r2SCAN+U predicts that tetragonal Mg5Mo2O8 (No. 139) has a K0 of 173 GPa.
r²SCAN gives trigonal YTiRuO6 (No. 163) a largest local moment of 1.58 μ_B, a saturation magnetization of 0.00 T and a ferromagnetic stabilization energy relative to the lowest competing magnetic order of -14.6 meV per magnetic atom.
r²SCAN gives trigonal Sc2GeS3 (No. 164) a calculated band gap Eg of 0.00 eV.
r²SCAN predicts that the (110) surface of monoclinic ZrTiO4 (zirconium titanate) (No. 12) has an E_surf of 0.78 J/m2.
r²SCAN gives TiFeRu2 (Fm-3m) a largest local moment of 3.32 μ_B, a saturation magnetization of 0.87 T, an absolute value of the spin polarization at EF of 77 % and a ferromagnetic stabilization energy relative to the lowest competing magnetic order of 11 meV per magnetic atom.
r²SCAN gives rhombohedral CaSn8 (No. 166) a mean atomic volume of 34.1 Å^3/atom.
G₀W₀@r2SCAN (with r2SCAN's spin-orbit coupling added) gives monoclinic Be3Te8SeO16F12 (No. 6) a calculated min. direct gap (G0W0, incl. SOC) of 6.18 eV and a calculated G₀W₀+SOC gap difference Eg(direct) − Eg(fundamental) of 0.07 eV.
HSE06+D3 gives triclinic ErH2(BH4) (No. 2) a mean atomic volume of 7.9 Å^3/atom.
r2SCAN+rVV10 predicts that monoclinic Fe3Ni3Sb4 (No. 6) (remark: the magnetic order is undecided) has a magnetization M of 0.79 μB/atom.
r²SCAN predicts that trigonal Ga3WN5 (No. 156) has a mean atomic volume of 10.7 Å^3/atom.
r²SCAN gives cubic Nb7Fe8Sb8 (No. 216) a mean atomic volume of 18.2 Å^3/atom.
r²SCAN gives K2CdSn (Cmcm) a calculated smallest direct band-gap energy Eg,dir of 0.48 eV.
r²SCAN gives YSn (Cmcm) a volumetric mass density of 6.26 g/cm^3, an energy above the convex hull of competing phases of -17 meV per atom, an energy of cohesion of 4.54 eV per atom and a DOS(EF) of 0.53 per eV per atom.
r²SCAN gives orthorhombic V7Cr3B16 (No. 25) a magnetization M of 0.00 μB/atom.
r²SCAN predicts that Nb2PdSn2 (Imma) has a volumetric mass density of 8.96 g/cm^3, an energy above the convex hull of competing phases of 55 meV per atom, an energy of cohesion of 4.97 eV per atom and a DOS(EF) of 0.53 per eV per atom.
r2SCAN+rVV10 predicts that orthorhombic Ti2S3 (dititanium trisulfide) (No. 60) (nonmagnetic calculation) has a formation energy of -1.51 eV per atom.
r²SCAN gives orthorhombic ZnPdScF7 (No. 18) a volumetric mass density of 4.46 g/cm^3, an energy above the convex hull of competing phases of 20 meV per atom and an energy of cohesion of 4.46 eV per atom.
r2SCAN+U+rVV10 predicts that orthorhombic MnFe6In4AlO18 (No. 58) has a magnetisation μ₀M with spins free to rotate of 0.10 T and a stabilisation of the most favourable collinear or non-collinear magnetic structure with respect to FM of 217 meV per magnetic atom.
r²SCAN predicts that monoclinic NaReSiO6 (No. 15) has a mean atomic volume of 14.7 Å^3/atom.
r2SCAN+rVV10 gives orthorhombic TlFeTe2 (No. 43) a formation energy of -0.12 eV per atom.
r2SCAN+U+rVV10 predicts that triclinic Fe2O(SO4)2·8H2O (No. 2) has a volumetric mass density of 2.14 g/cm^3 and an energy above the convex hull of competing phases of 24 meV per atom. In the lab, Fe2(OH)2(SO4)2(H2O)7 (hohmannite, P-1) shows a density of 2.2 g/cm³.
r²SCAN gives YPO4 (Cmcm) a modulus of rigidity of 44 GPa and a Young's modulus of 111 GPa.
GGA-PBEsol gives trigonal MgSi5 (No. 157) a mean atomic volume of 19.8 Å^3/atom.
r2SCAN+rVV10 gives monoclinic Be3Sb2P4 (No. 14) a mean atomic volume of 19.3 Å^3/atom.
r²SCAN gives tetragonal LaAlO3 (lanthanum aluminum oxide) (No. 140) (plane: (0 0 1), along: 1 1 0) an ideal shear strength of 35.0 GPa and a shear strain γ at the maximum of the stress–strain curve of 26 %.
r²SCAN predicts that MgMnNi4Al2 (I4/mmm) has a mean atomic volume of 12.2 Å^3/atom.
r2SCAN+rVV10 predicts that orthorhombic ScAsTe (No. 62) has a magnetization M of 0.00 μB/atom.
r2SCAN+U predicts that orthorhombic NiFe2O4 (diiron nickel tetraoxide) (No. 24) has a volumetric mass density of 5.30 g/cm^3 and an energy above the convex hull of competing phases of 20 meV per atom. Experiment gives NiFe2O4 (trevorite, Fd-3m) a density of 5.165 g/cm³ (natural mineral, minor Fe, Mg and silica impurity).
r²SCAN predicts that the (102) surface of orthorhombic TaPtCu (No. 62) has an electron work function of 4.13 eV.
r²SCAN predicts that tetragonal VFe4Si2 (No. 136) has a calculated band gap Eg of 0.00 eV.
AFQMC on the volume (with the RPA's size correction) predicts that cubic CaTiF6 (calcium fluorotitanate) (No. 225) has a bulk modulus from auxiliary-field quantum Monte Carlo of 61 GPa, an AFQMC equilibrium volume of 17.40 Å^3/atom and an auxiliary-field quantum Monte Carlo correction to the volume of -0.5 %. As measured, it has a bulk modulus of 29 GPa (powder, 295 K, high-pressure X-ray diffraction). As measured, CaTiF6 (R-3m) has a volume of 16.99 Å³/atom (diffraction).
GGA-PBEsol gives the (01-11) surface of trigonal Nb4Mn6NiBe (No. 164) (nonmagnetic calculation) an E_surf of 3.42 J/m2.